First-principles data

Q: What does vdW-DF-cx give for a freestanding sheet of beta-zirconium nitride chloride (1-layer-thick film)?
A: The ionization potential is 6.77 eV.

Q: What does PBE give for a (1 1 0)-oriented surface of sphalerite (zinc sulfide) (t$_{film}$ = 11.4 Å)?
A: The ionization potential is 6.03 eV.
In experiments on it, the ionisation energy is 7.5 eV ((110) face, photoemission).

Task: estimate the PBE+D3(BJ) result for a freestanding sheet of MoAsF (R3m) (number of layers: 3) (remark: doubtful).
Answer: ionization potential 5.73 eV

Q: What does BLYP give for the Na$_5$Cl$_3$Br$_2$ (1 0 0) surface (C2/m) (t$_{film}$ = 18.2 Å)?
A: The ionization potential is 5.93 eV.

Task: estimate the RPBE+D3 result for a freestanding sheet of As$_4$P$_3$I$_3$ (Cm) (1-layer-thick film) (remark: doubtful).
Answer: ionization potential 5.17 eV

Q: What does rev-vdW-DF2 give for a freestanding sheet of α-germanium monosulfide (1-layer-thick film)?
A: The ionization potential is 5.14 eV.
Experimentally, GeS (orthorhombic layered, Pnma) has an ionisation energy of 5.74 eV (XPS).

Q: What does r2SCAN give for the CdCa$_3$O$_4$ (1 1 0) surface (P4/mmm) (t$_{film}$ = 11.9 Å)?
A: The ionization potential is 4.26 eV.

Q: What does PBE give for the theta-alumina (0 0 1) surface (C2/m) (t$_{film}$ = 11.0 Å)?
A: The ionization potential is 6.55 eV.

Q: What does MS2 give for the wurtzite magnesium oxide (10$\bar{1}$0) surface (P6$_3$mc) (t$_{film}$ = 5.7 Å)?
A: The ionization potential is 5.62 eV.
In experiments on MgO (Fm-3m), the ionisation energy is 6.7 eV (MIES).

Task: estimate the PBEsol result for a (0 0 1)-oriented surface of Ge (germanium) (slab thickness 7.1 Å, H-passivated).
Answer: ionization potential 4.93 eV

Task: estimate the PBEsol result for a (1 1 0)-oriented surface of AlN (aluminum nitride) (F$\bar{4}$3m) (t$_{film}$ = 9.3 Å).
Answer: ionization potential 5.75 eV
In the lab, AlN (P63mc) shows an ionisation energy of 9.5 eV (air-exposed epitaxial film, unchanged after sputter and anneal, synchrotron ARUPS).

Task: estimate the r²SCAN+rVV10 result for a sheet of SnSb2Te4 (R-3m) (1 layer).
Answer: ionization potential 4.99 eV

Q: What does LDA give for a freestanding sheet of Mo$_4$Se$_5$S$_3$ (Cm) (number of layers: 2) (remark: doubtful)?
A: The ionization potential is 5.31 eV.

Task: estimate the PBE result for the SnGe$_2$Se$_3$ (11$\bar{2}$0) surface (P3m1) (t$_{film}$ = 6.0 Å).
Answer: ionization potential 4.53 eV

Q: What does HSE06 give for a (11-20) film of In2PSb (about 9 Å thick ({110} on the underlying cubic axes), with Bi for the outermost Sb)?
A: The ionization potential is 4.93 eV.

Q: What does LDA give for a freestanding sheet of InS (indium monosulfide) (P6$_3$/mmc) (1-layer-thick film)?
A: The ionization potential is 6.56 eV.